Simulation summary

BiSb3Te6, 2D sheet, ε_biax = +0.5% in plane by PBEsol+D3(BJ) (remark: doubtful) -> harmonic average of the effective mass of holes over crystal directions 0.417 m₀
MnP-type platinum silicide, [100] axis strained uniaxially by +2% by PET-OMAD-S (machine-learned potential) -> V/N 15 Å3/atom; vs experiment: unstrained PtSi (Pnma): volume = 14.79 Å³/atom (diffraction)
Nb2WMoS8 (space group Pmm2), (010) plane strained biaxially by -2% by optB88-vdW -> electronic density of states near the Fermi level (within about 0.4 eV) 0.447 states/eV per atom
MnCd2S3 (space group I-4m2) by MACE-MPA-0 (machine-learned potential) -> elastic-constant Debye temperature TD 207.1 K
BaRu2P2 (space group I4/mmm), in the unit cell of BaRu2As2 by GGA-PBE -> bulk resistivity × MFP, c direction 31.37 10⁻¹⁶ Ω m²
Al2GaNAs2 (space group P3m1) by HSE06 -> computed energy band gap 0.0 eV
Ga2ScB3N6 (space group R3), at a pressure of 3 GPa by LDA -> computed smallest valence-to-conduction band gap at the same k-point 1.240 eV
Hf3Si4Ge7 (space group Cm) by GGA-PBE -> electronic density of states near the Fermi level (within about 0.4 eV) 0.398 states/eV per atom
PAsO4 (space group Pnma), (001) plane strained biaxially by -2.4% by r2SCAN+rVV10 (remark: doubtful) -> harmonic average of the effective mass of holes over crystal directions 2.664 m₀
manganese diboride (space group P6/mmm), (0001) plane strained biaxially by -1.5% by GGA-PBEsol -> V/N 7 Å3/atom; vs experiment: unstrained MnB2 (P6/mmm): volume = 7.93 Å³/atom (diffraction)
PdNi (space group C2/m) by optB88-vdW -> electronic density of states near the Fermi level (within about 0.2 eV) 1.523 states/eV per atom, spin polarization P close to the Fermi level -70.40 %, largest local magnetic moment (spin contribution) 0.755 μ_B
rhombohedral barium titanate, +2% axial strain along [0001] at fixed cross-section by GGA-PBE -> ⟨ε∞⟩ 5.320, n∞ (orientational average) 2.307, signed birefringence (nε − nω) -0.158; vs experiment: unstrained BaTiO3 (P4mm): electronic permittivity = 5.76 (square of refractive index), size of the birefringence = 0.07 (single crystal); unstrained BaTiO3 (perovskite): refractive index = 2.4 (single crystal, n0)
zirconium molybdate, 2D sheet, ε_biax = +1% in plane by HSE06@PBE -> computed smallest valence-to-conduction band gap at the same k-point 5.151 eV
CdCl2 (space group Ibam) by PBE+D3(BJ) -> ρ 3.684 g/cc, mean nearest-neighbour distance 2.516 angstrom, a-axis lattice constant 4.069 angstrom, b-axis lattice constant 11.96 angstrom, lattice constant c 6.795 angstrom, mean distance between the cadmium site and the 4 closest atoms 2.516 angstrom; vs experiment: CdCl2 (R-3m): density = 4 g/cm³ (298 K)
GeSi2O6 (space group C222), [001] axis strained uniaxially by -1.5% by rigid-ion Morse (force field) -> energy relative to the unstrained structure 0.897 meV/atom, uniaxial stress (tension positive) -1.253 GPa
BaSrAl2As2 (space group Pm) by MACE-MPA-0 (machine-learned potential) (remark: without LO-TO splitting) -> highest Γ-point phonon frequency 264 cm-1
Al4AsSb3 (space group Cmmm) by GGA-PBE -> electronic density of states near the Fermi level (within about 0.2 eV) 0.467 states/eV per atom
NiZnGe2 (space group P-3m1) by PET-OMat-S (machine-learned potential) -> polycrystalline shear modulus in the Voigt-Reuss-Hill approximation 31.49 GPa, isotropic Young's modulus in the Voigt–Reuss–Hill (VRH) scheme 84.33 GPa, C11 127.7 GPa, C12 82.36 GPa, C13 49.38 GPa, C33 169.2 GPa
Pb2TiSnO6 (space group Pmm2) by GGA-PBE -> V/N 14 Å3/atom
L11 CoPt, at a pressure of 12 GPa by GGA-PBE -> density of states at the Fermi level 0.973 states/eV per atom, mean carrier speed at the Fermi energy 4.380 10⁵ m/s, spin polarization P close to the Fermi level -61.73 %, largest local magnetic moment (spin contribution) 1.859 μ_B; vs experiment: CoPt (P4/mmm): ordered moment = 1.7 μB (for Co, on a powder)
Rb3CsCl3I (space group Pm-3m), [110] axis strained uniaxially by -2% by HSE06@PBE -> computed energy band gap 5.4 eV
Li2CaGeO4 (space group I-42m), -1.5% biaxial strain in the (001) plane, other dimensions held by GGA-PBEsol -> harmonic average of the effective mass of holes over crystal directions 2.529 m₀, energy relative to the unstrained structure 4.856 meV/atom, average in-plane stress (tensile positive) -4.399 GPa
CsBiO3 (space group Pm-3m), [001] axis strained uniaxially by -2.4% by LDA -> energy relative to the unstrained structure 6.422 meV/atom, uniaxial stress (tension positive) -5.308 GPa
half-Heusler VFeSb by WC -> computed smallest valence-to-conduction band gap at the same k-point 0.969 eV